Computed values

Au₂AsBi (space group I4̄2d, #122) by MACE-MPA-0 (machine-learned potential) (remark: without LO-TO splitting) -> highest-frequency Γ mode without LO–TO splitting 231 cm⁻¹
rhombohedral Ba₂BiTaO₆, under an applied pressure of 6 GPa by HSE -> calculated Eg 3.47 eV [experiment: Ba2BiTaO6 (R-3): band gap 3.2 eV (film, 40 nm, optical absorption)]
Sr-Ir-In compound SrIr₂In₉ (space group P6/mmm, #191), -2.4% biaxial strain parallel to (112̄0) by MACE-MPA-0 (machine-learned potential) -> average volume per atom 24.4 Å³ per atom
cobalt iridium palladium germanide CoIr₂PdGe₄ (space group Pm, #6) by PET-OMat-S (machine-learned potential) -> VRH shear modulus G 66.03 GPa, Young's modulus (Voigt–Reuss–Hill average) 173.5 GPa, isotropic Poisson ratio (VRH) 0.314, isotropic aggregate VP 4.652 km s⁻¹, transverse wave speed cT in a polycrystalline solid 2.424 km s⁻¹, Debye temperature from elastic wave velocities 323.7 K
Sc2Ti2Ir3 (space group R-3m) by PET-MAD-S 1.6 (machine-learned potential) -> average volume per atom 17.5 Å³ per atom
GeTeF6 (space group R-3), at 15 GPa by CHGNet 0.3.0 (machine-learned potential) -> average volume per atom 11.8 Å³ per atom
rubidium gold sulfide RbAu₃S₂ (space group C2/m, #12) by r²SCAN -> electron effective mass m* 0.37 mₑ
Pt3Al (space group Pm-3m), -1% biaxial strain in the (111) plane by r²SCAN -> calculated Eg 0.00 eV
Zr₃SiP (space group Cmcm, #63) by r²SCAN -> Debye temperature from elastic wave velocities 362.1 K
Sr3Ga2Cu2O5Se2 (space group I4/mmm), +0.5% uniaxial strain along [100] by HSE -> calculated Eg 1.06 eV
Zr5Se4 (space group I4/m) by MACE-MPA-0 (machine-learned potential) -> VRH shear modulus G 40.46 GPa, Young's modulus (Voigt–Reuss–Hill average) 104.8 GPa, elastic tensor component C11 127.9 GPa, elastic tensor component C12 62.49 GPa, elastic tensor component C13 57.53 GPa, elastic tensor component C33 156.5 GPa
TiSe2, sheet by GGA-PBEsol (remark: without LO-TO splitting) -> highest-frequency Γ mode without LO–TO splitting 309 cm⁻¹